Computed values

Calculations on P at the S position in rhombohedral chromium sesquisulfide (1 of 18 replaced) with r2SCAN yield a cell spin magnetic moment of 1.004 μB and a largest single-site spin moment (m_max) of 2.947 μB.

With PBE, we obtain for CaCd2P2(11-20) surface (space group P-3m1, trigonal) (slab thickness = 8.6 Å) a calculated E_g (direct) of 0.710 eV. Experiment gives bulk CaCd2P2 (P-3m1) a band gap of 1.58 eV (powder, photoluminescence).

Calculations on a two-dimensional crystal of O2PbZn (space group P4mm, tetragonal) (2-layer slab) with PBE yield a calculated E_g (direct) of 2.039 eV.

With PBE+D3(BJ), we obtain for Ti at the Sb position (site 2 of 4) in ordered Sb2S2.5Se0.5 (space group P1, triclinic) (1 of 12 replaced) (remark: doubtful: the moment doesn't fit the electron count, so bands are partly filled on this k-mesh) a cell spin magnetic moment of 0.667 μB and a largest single-site spin moment (m_max) of 0.475 μB.

Calculations on CGe3 (space group P3m1, trigonal) with LDA yield a length of lattice vector a of 3.554 Å and a lattice constant c of 6.072 Å.

With TPSS, we obtain for ordered GeS0.5Te0.5(010) surface (space group Cm, monoclinic) (slab thickness = 8.0 Å) (remark: doubtful: it includes the strain energy of another functional's geometry) an E_surf of 0.2 J/m^2.

Calculations on a neutral vacancy on the N sublattice in ordered Al0.5Ga0.5N (space group R-3m, rhombohedral) (pure-element reservoirs, 28-atom supercell) with LDA (remark: doubtful: it includes the strain energy of another functional's geometry) yield an E_f of 4.4 eV.

With RPBE+D3, we obtain for AsGaInN(11-20) surface (space group P3m1, trigonal) (slab thickness = 7.4 Å) (remark: doubtful: it includes the strain energy of another functional's geometry) an E_surf of 0.1 J/m^2.

Calculations on CoRu2Sn(110) surface (space group Fm-3m, cubic) (slab thickness = 8.8 Å) with PBE yield a N(E) within ~0.2 eV of E_F of 1.602 states/eV per atom, a degree of spin polarisation around E_F of -26.74 % and a largest single-site spin moment (m_max) of 1.915 μB.

With PBEsol, we obtain for GeNiRuSi(100) surface (space group P21, monoclinic) (slab thickness = 4.7 Å) (remark: doubtful: it includes the strain energy of another functional's geometry) an E_surf of 1.7 J/m^2.

Calculations on ordered InAs0.75P0.25 (space group P-43m, cubic) with PBE yield a ΔE_f of -0.2 eV atom⁻¹.

With rev-vdW-DF2, we obtain for rocksalt tin monoselenide(110) surface (space group Fm-3m, cubic) (slab thickness = 12.6 Å) a CBM depth below vacuum of 4.2 eV. When SnSe (orthorhombic (GeS-type, Pnma)) is measured, the electron affinity is 4.03 eV ((100) face, photoemission plus optical absorption).

With r2SCAN, we obtain for S7SeSn2Zr2 (space group Cm, monoclinic) a calculated largest gap near E_F of 0.671 eV and a calculated highest occupied to lowest unoccupied eigenvalue gap of 0.671 eV.

Calculations on NbMo (space group Cmmm) with PBE yield a calculated band gap of 0.0 eV.

With PBE, we obtain for a (111)-oriented slab of calcium fluoride (CaF2) (≈13 Å thick, F → Br substitution at the outermost F sites) a calculated E_g (direct) of 4.312 eV.

With PET-OMat-S (machine-learned potential), we obtain for B27 titanium monosilicide(100) surface (slab thickness = 13.1 Å) an E_surf of 2.3 J/m^2.

With HSEsol, we obtain for Hg at the Al position in ordered AlSb0.5As0.5 (space group P-4m2, tetragonal) (doped with 5% mercury) a calculated largest gap near E_F of 0.797 eV, a calculated highest occupied to lowest unoccupied eigenvalue gap of 0.053 eV and a largest single-site spin moment (m_max) of 0.109 μB.

Calculations on the (001) surface of Pt (space group Fm-3m) (11.7 Å film) with CHGNet 0.3.0 (machine-learned potential) yield an E_surf of 1.3 J/m^2. Experiment gives Pt (Fm-3m) a mean surface energy of 2.28 J/m² (polycrystal).

With PW91, we obtain for a neutral vacancy on the Te sublattice (next to 3 Cd and 1 Mg) in ordered Mg0.5Cd0.5Te (space group R3m, rhombohedral) (pure-element reservoirs, 28-atom supercell) (remark: doubtful: it includes the strain energy of another functional's geometry) an E_f of 2.2 eV.

With r2SCAN, we obtain for AsNi6P2 (space group P-6, hexagonal) (remark: doubtful: it includes the strain energy of another functional's geometry) a ΔE_mix vs. P-62m Ni2P and P-62m Ni2As of -15.17 meV/atom.

Calculations on RuY3(010) surface (space group Pnma, orthorhombic) (slab thickness = 13.6 Å) with rev-vdW-DF2 yield a vacuum work function of 3.0 eV.

Calculations on Al5C3Ga7 (space group P1, triclinic) with PBEsol (remark: doubtful: it includes the strain energy of another functional's geometry) yield a ΔE_f of 0.3 eV atom⁻¹.

Calculations on L10 PdPt with PBEsol (remark: doubtful) yield a N(E) within ~0.4 eV of E_F of 1.539 states/eV per atom and a ΔH_mix from the Fm-3m end members Pt and Pd of -23.88 meV/atom.

Calculations on Mg2N4SiSn(100) surface (space group I-4, tetragonal) (slab thickness = 4.7 Å) with PBE yield a CBM depth below vacuum of 3.7 eV.